First-principles data

PBEsol gives orthorhombic ordered Hf$_{0.75}$Zr$_{0.25}$Se$_{2}$ (Amm2, no. 38) (under biaxial strain of -0.5% in the (001) plane) (remark: doubtful: the gap is so narrow that the bands may be crossed or inverted) a calculated band gap of 0.04 eV. Measurements on KF (rock salt, Fm-3m) at ambient pressure find a band gap of 10.8 eV (mostly low-temperature values). GW (G₀W₀@PBE) predicts that KF (Fm-3m) (at 4 GPa) has a calculated band gap of 10.28 eV. LDA predicts that rhombohedral ordered Sn$_{0.4375}$Si$_{0.5625}$ (R3m, no. 160) (under biaxial strain of -3% in the (0001) plane) has a calculated band gap of 0.00 eV. HSE06 predicts that trigonal In$_{2}$GaAsSb$_{2}$ (P3m1, no. 156) (1.5 GPa) has a calculated band gap of 0.00 eV. PBE gives trigonal ScYAl$_{2}$O$_{6}$ (P-3m1, no. 164) (under biaxial strain of -1% in the (0001) plane) a calculated band gap of 3.90 eV. LDA predicts that Fe4Co3Pd (Im-3m) (+2.4% shear strain between [001] and [110]) has a calculated band gap of 0.00 eV. As measured, unstrained AgFeO2 (3-layer polytype, R-3m) has an optical gap of 1.82 eV (powder, diffuse reflectance). r2SCAN gives AgFeO2 (R-3m) (+3% uniaxial strain along [1-100]) a calculated band gap of 0.00 eV. GW (G₀W₀@PBEsol) predicts that trigonal ordered LiCl$_{0.5}$Br$_{0.5}$ (P3m1, no. 156) has a calculated band gap of 7.72 eV. In the lab, Sb2O5 (phase not stated) shows a band gap of 3.0 eV (anodic passive film on the metal). r2SCAN predicts that monoclinic antimony pentoxide (P2$_{1}$/c, no. 14) (10 GPa) (remark: doubtful) has a calculated band gap of 1.41 eV. HSE06 gives trigonal InGaPAs (P3m1, no. 156) a calculated band gap of 1.14 eV. PBE gives tetragonal SrBaRhO$_{4}$ (I4mm, no. 107) (cell parameters taken from SrPbRhO$_{4}$) a calculated band gap of 0.00 eV. PBE0 predicts that rhombohedral ordered Ge$_{0.25}$Si$_{0.75}$ (R3m, no. 160) (under biaxial strain of -2.4% in the (0001) plane) has a calculated band gap of 1.51 eV. In the lab, unstrained HfGeTe4 (Cmc21) shows an optical gap of 0.6 eV (assuming an indirect gap, at room temperature, from a Tauc plot of absorption). vdW-DF-cx predicts that orthorhombic HfGeTe$_{4}$ (Cmc2$_{1}$, no. 36) (ε$_{biax}$ = +1.5% in the (010) plane, all other strains zero) has a calculated band gap of 0.20 eV. GW (G₀W₀@PBE) gives CdHgS2 (P-4m2) a calculated band gap of 0.72 eV. PBE gives hexagonal Ag$_{2}$GaAlO$_{4}$ (P-6m2, no. 187) (ε$_{biax}$ = +1.6% in the (10-10) plane, all other strains zero) a calculated band gap of 0.76 eV. HSE06 gives a two-dimensional crystal of SnZnSSe a calculated band gap of 0.61 eV. As measured, unstrained GaP0.5As0.5 (alloy, F-43m) has a band gap of 2.0 eV (300 K). HSE06@PBE predicts that tetragonal ordered GaP$_{0.5}$As$_{0.5}$ (P-4m2, no. 115) (ε$_{biax}$ = +1% in the (100) plane, all other strains zero) has a calculated band gap of 1.74 eV. In the lab, Sb2S3 (orthorhombic, Pnma) shows a band gap of 1.7 eV (300 K). HSE06 predicts that monoclinic antimony trisulfide (C2/m, no. 12) has a calculated band gap of 1.40 eV. PBE predicts that RbZrFeAs2 (I-4m2) (no spin) has a calculated band gap of 0.00 eV. HSE06@PBE predicts that monoclinic ordered Sn$_{0.5}$Ge$_{0.5}$O$_{2}$ (P2$_{1}$/c, no. 14) (ε$_{biax}$ = +1% in the (001) plane, all other strains zero) has a calculated band gap of 2.62 eV. LAK predicts that tetragonal MnZn$_{3}$ (P4/mmm, no. 123) has a calculated band gap of 0.00 eV. HSE06@PBE predicts that monoclinic ordered WS$_{1.75}$Se$_{0.25}$ (Pm, no. 6) has a calculated band gap of 1.31 eV. Experimentally, SiO2 (quartz, P3121) has a band gap of 9.0 eV (approximate). LDA predicts that alpha-cristobalite SiO2 (P41212) has a calculated band gap of 5.41 eV. PBE predicts that tetragonal Ru$_{2}$Ir$_{2}$Cu$_{3}$Al$_{7}$ (P4mm, no. 99) (ε$_{biax}$ = +2.4% in the (100) plane, all other strains zero) has a calculated band gap of 0.00 eV.